Simulation summary

compound, space group, system, theory, remark, result, lab value
AgCuGa₂, "I4/mmm, tetragonal", -, HISS, -, density of states within about 0.2 eV of the Fermi level 0.255 states/eV per atom; mean Fermi velocity 13.19 10⁵ m/s, -
YIn₂AlN₄, "Pm, monoclinic", -, RS-DDH, -, theoretical smallest direct gap 1.960 eV, -
BaScAl, "I4/mmm, tetragonal", -, PBEsol, -, energy of formation -0.13 eV/atom, -
VHgBr4, C2/m, -, HSE06+D3(BJ), not the ground state, lowest optical phonon at the zone centre (negative if imaginary) 47.08 cm⁻¹, -
Pb₂Fe₂OS₂F₂, "I4/mmm, tetragonal", "(001) biaxial strain, ε = -3%", HISS, -, volume 16.2 Å³/atom, -
Mg6AgSn, P4/mmm, on the lattice of Mg6InSn, HSE06, -, density of states within about 0.2 eV of the Fermi level 0.370 states/eV per atom, -
WMoAl2, Cmmm, -, OFR2, -, density of states within about 0.2 eV of the Fermi level 0.598 states/eV per atom; mean Fermi velocity 6.664 10⁵ m/s, -
LaPt₄Pd, "F-43m, cubic", -, HSE06, -, bulk modulus 176 GPa, -
Heusler LiIrGa₂, -, -, r2SCAN, -, density 10.27 g/cm³; mean distance to the nearest neighbour 2.610 Å; lattice constant a 6.028 Å; mean distance from the Ir site to its 8 nearest neighbours 2.610 Å, a = 6.004 Å (diffraction)
ZnPbP₂, "I-42d, tetragonal", -, vdW-DF2, -, lowest optical phonon at the zone centre (negative if imaginary) 57.85 cm⁻¹, -
K3RbLi2Bi2, Pm, -, MACE-MPA-0 (machine-learned potential), -, energy of formation -0.40 eV/atom, -
MgYAg2, Fm-3m, -, PET-OMAD-S (machine-learned potential), -, bulk modulus 70 GPa, -
ScTiN, "P-6m2, hexagonal", -, PET-OMat-S (machine-learned potential), -, elastic constant C44 31.34 GPa; Poisson's ratio (Hill average) 0.274; longitudinal speed of sound in a polycrystal 6.877 km/s; transverse speed of sound in a polycrystal 3.838 km/s; elastic Debye temperature 526.5 K, -
potassium tantalate, "Pm-3m, cubic", uniaxial strain ε = +1.5% along [110], PET-OMat-S (machine-learned potential), -, "energy relative to the unstrained cell 2.465 meV/atom; uniaxial stress, positive in tension 4.023 GPa", -
RaSrSeTe, "R3m, rhombohedral", -, HISS, -, theoretical smallest direct gap 3.306 eV, -
TiTaGaC, "P-3m1, trigonal", "(0001) biaxial strain, ε = +1.5%", r2SCAN, -, strain normal to the (0001) plane -1.001 %, -
InPS3Se, P1, -1.5% uniaxial strain along [001], r2SCAN, -, lowest optical phonon at the zone centre (negative if imaginary) 65.10 cm⁻¹; mean electronic relative permittivity 5.430; long-wavelength refractive index (mean over directions) 2.330, -
ZrTi₂CdIn₂, "I4/mmm, tetragonal", lattice parameters set to ZrTi₂ZnIn₂ values, r2SCAN, -, lowest optical phonon at the zone centre (negative if imaginary) 84.00 cm⁻¹, -
TaRu5, Cmmm, on the lattice of TaNi5, r2SCAN, -, lowest optical phonon at the zone centre (negative if imaginary) 182.1 cm⁻¹, -
FePd2Rh, I-4m2, at 4 GPa, PBEsol, -, lowest optical phonon at the zone centre (negative if imaginary) 144.5 cm⁻¹, -
MoTaV₂Ge₂, "P4mm, tetragonal", -, WC, doubtful: it includes the strain energy of another functional's geometry, energy of formation -0.29 eV/atom, -
BaMg₂Ge₂, "I4/mmm, tetragonal", -, r2SCAN, -, "density of states within about 0.2 eV of the Fermi level 0.231 states/eV per atom; Drude plasma energy (mean over directions) 1.893 eV; Drude plasma energy (in the basal plane) 1.874 eV; Drude plasma energy (along c) 1.930 eV; resistivity times mean free path, ρλ (mean over directions) 67.99 10⁻¹⁶ Ω m²; resistivity times mean free path, ρλ (in the basal plane) 70.46 10⁻¹⁶ Ω m²", -
FeGa, Pm-3m, on the lattice of FeAl, LDA, -, net moment 0.32 μB/atom, -
TiIrCo₂, "P4/mmm, tetragonal", lattice parameters set to TiIrPt₂ values, r2SCAN, doubtful, "Drude plasma energy (along c) 4.434 eV; resistivity times mean free path, ρλ (mean over directions) 13.00 10⁻¹⁶ Ω m²; resistivity times mean free path, ρλ (in the basal plane) 15.76 10⁻¹⁶ Ω m²; resistivity times mean free path, ρλ (along c) 9.620 10⁻¹⁶ Ω m²", -